Calculated properties

1. GeSi3O8 (P-4), +1.5% biaxial strain in the (001) plane, other dimensions held: PW91 strain energy 1.189 meV atom⁻¹, direction-averaged in-plane stress σ$_{ip}$ (positive for tension) 0.846 GPa
2. aluminum oxide Al$_{2}$O$_{3}$ (R3m), +1.5% (0001) biaxial strain: DFT-r2SCAN lowest zone-center optical phonon frequency (negative if imaginary) 227.0 cm^-1
3. lanthanum ruthenium aluminum oxide La$_{2}$RuAlO$_{6}$ (P4/mmm): RPBE (remark: doubtful) net magnetic moment μ 0.07 μ_B/atom
4. ordered Sn$_{0.5}$Si$_{0.5}$O$_{2}$ (R-3m), 8 GPa: DFT-r2SCAN calculated band gap 4.11 eV
5. Ag-Cu-Pd-Al compound AgCuPdAl (F-43m): WC formation enthalpy -0.34 eV/atom
6. gold silver indium antimonide Au$_{3}$Ag$_{2}$In$_{2}$Sb$_{3}$ (Pm): WC (remark: doubtful: it includes the strain energy of another functional's geometry) formation enthalpy 0.01 eV/atom
7. ordered Hf$_{0.75}$Zr$_{0.25}$S$_{1.75}$Se$_{0.25}$ (Cm), -2.4% axial strain in the [010] direction: PBE+D3(BJ) first-shell Zr bond distance (max.) 2.667 Å, average transverse strain 0.389 %
8. cubic PbTiO$_{3}$ (Pm-3m), starting from the Pm-3m structure: DFT-PBE volume per atom 12.6 Å³ per atom [measured: PbTiO3 (P4mm): volume 12.68 Å³/atom (298 K, diffraction)]
9. w-BN: DFT (LDA) formation enthalpy -1.62 eV/atom [measured: formation enthalpy -262 kJ/mol, or -1.36 eV/atom (w-BN (wurtzitic), 298 K, derived from measured w-BN to h-BN transformation enthalpy, differential scanning calorimetry)]
10. tin zinc oxide Sn$_{3}$Zn$_{2}$O$_{5}$ (I4/mmm): DFT-PBEsol formation enthalpy -1.08 eV/atom
11. zirconium molybdenum nitride ZrMoN$_{2}$ (P-6): DFT-PBEsol mass per unit volume 7.807 g/cc, mean NN distance 2.085 Å, cell length a 5.229 Å, c lattice constant 5.800 Å
12. InGaV2O8 (P-3m1): PBE+U cell length a 5.670 Å, c lattice constant 5.837 Å